Ge2V3C3Sn2 [P3m1]
functional: MACE-MPA-0 (machine-learned potential)
cell volume per atom: 16 Å3/atom

KGaSe2 [No. 122], +0.8% (001) biaxial strain
functional: RPBE
cell volume per atom: 32 Å3/atom

ordered NbAs0.5P0.5 [No. 7]
functional: MACE-MPA-0 (machine-learned potential)
cell volume per atom: 16 Å3/atom

Zr2Co12P7 [No. 174]
functional: DFT (PBE)
cell volume per atom: 12 Å3/atom

alpha-GeTe
functional: vdW-DF-cx
cell volume per atom: 28 Å3/atom
experiment: GeTe (Fm-3m): volume = 27.16 Å³/atom (diffraction)

Sr2CuCl4I2 [I4/mmm], at 1.5 GPa
functional: r2SCAN meta-GGA
remark: doubtful
cell volume per atom: 30 Å3/atom

Zr5C2N3 [No. 166], -3% (0001) biaxial strain
functional: DFT (PBEsol)
cell volume per atom: 12 Å3/atom

ordered GeS0.5Se1.5 [No. 5], +0.8% uniaxial deformation along [001]
functional: DFT (PBE)
cell volume per atom: 29 Å3/atom

Ru5Ni [No. 187]
functional: DFT (PBE)
cell volume per atom: 13 Å3/atom

ZnSnN2 [No. 160], -1% (0001) biaxial strain
functional: DFT (PBEsol)
cell volume per atom: 13 Å3/atom

ordered GaP0.5As0.5 [No. 156]
functional: r2SCAN meta-GGA
cell volume per atom: 21 Å3/atom

Ta3SiGe4 [P-43m]
functional: rev-vdW-DF2
cell volume per atom: 25 Å3/atom

TaRuIrCo [Pmmm], +1.6% uniaxial strain along [100]
functional: DFT-LDA
cell volume per atom: 13 Å3/atom

ordered In0.75Ga0.25P [No. 215], -3% uniaxial deformation along [110]
functional: PBE+D3(BJ)
cell volume per atom: 24 Å3/atom

orthorhombic PtSi
functional: r2SCAN meta-GGA
cell volume per atom: 15 Å3/atom
experiment: volume = 14.95 Å³/atom (diffraction)

rutile VO2 [No. 136]
functional: DFT (PBE)
cell volume per atom: 10 Å3/atom
experiment: volume = 9.77 Å³/atom (diffraction)

Bi3Fe2AlO9 [No. 65]
functional: DFT (PBEsol)
cell volume per atom: 11 Å3/atom

YLuSe2F2 [R-3m], -1.6% biaxial strain in the (0001) plane
functional: r2SCAN+D3(BJ)
cell volume per atom: 20 Å3/atom

Cd2Hg2SeTe3 [No. 160], +0.75% (0001) biaxial strain
functional: Stillinger-Weber (force field)
cell volume per atom: 33 Å3/atom

LuV4Fe4Al4 [No. 139]
functional: DFT (PBE)
cell volume per atom: 14 Å3/atom

rhombohedral Ba2BiTaO6
functional: SevenNet-l3i5 (machine-learned potential)
cell volume per atom: 16 Å3/atom

CoAgCu [No. 156], -4.5% (0001) biaxial strain
functional: EAM (force field)
cell volume per atom: 13 Å3/atom

ordered WSe0.5Te1.5 [No. 156]
functional: rev-vdW-DF2
cell volume per atom: 24 Å3/atom

ordered W0.5Mo0.5S2 [No. 187], +2.4% uniaxial deformation along [0001]
functional: PBE+D3(BJ)
cell volume per atom: 18 Å3/atom

GaAl2N3 [No. 36]
functional: MACE-MPA-0 (machine-learned potential)
cell volume per atom: 11 Å3/atom

Ga6P3As2Sb [Cm], +2% biaxial strain in the (010) plane
functional: DFT (PBEsol)
cell volume per atom: 23 Å3/atom

CsAuAgCl3 [No. 40], +1.2% (001) biaxial strain
functional: DFT (PBE)
cell volume per atom: 36 Å3/atom

Li2MnTa2O7 [No. 63]
functional: PBE+U
cell volume per atom: 12 Å3/atom

CdHgAsCl [No. 156]
functional: DFT-LDA
cell volume per atom: 28 Å3/atom

Mn3Co3S8 [No. 166]
functional: MACE-MPA-0 (machine-learned potential)
cell volume per atom: 15 Å3/atom

Na11Ag3Fe2O9 [No. 143]
functional: PBE+U
cell volume per atom: 17 Å3/atom

ScBN2 [No. 187]
functional: rev-vdW-DF2
cell volume per atom: 15 Å3/atom